First-principles data

GFN1-xTB (tight binding) run on SiC (silicon carbide) [No. 51], at a pressure of 4 GPa finished: volume = 11.2 A^3/atom [experiment: SiC (51-layer polytype, R3m) at ambient pressure: volume = 10.34 Å³/atom (diffraction)]
rigid-ion Morse (force field) run on TiSiO4 (titanium orthosilicate) [No. 9] finished: volume = 20.0 A^3/atom
PET-OMAD-S (machine-learned potential) run on AuInSn2 [No. 99] finished: volume = 23.3 A^3/atom
DFT (PBE) run on purple plague (AuAl2) [Fm-3m] finished: volume = 18.5 A^3/atom [experiment: volume = 18.00 Å³/atom (diffraction)]
MACE-MPA-0 (machine-learned potential) run on V5B2Si [No. 140], +2% axial strain in the [110] direction finished: volume = 11.5 A^3/atom [experiment: unstrained V5B2Si (I4/mcm): volume = 11.38 Å³/atom (diffraction)]
DFT (PBE) run on WTaC2 [No. 166] finished: volume = 10.8 A^3/atom
PBE+D3(BJ) run on Ti2Sn2S7Se [P3m1], -1.6% uniaxial strain along [1-100] finished: volume = 20.8 A^3/atom
PBE+D3(BJ) run on Al2AsN [No. 123], -4.5% axial strain in the [100] direction finished: volume = 13.2 A^3/atom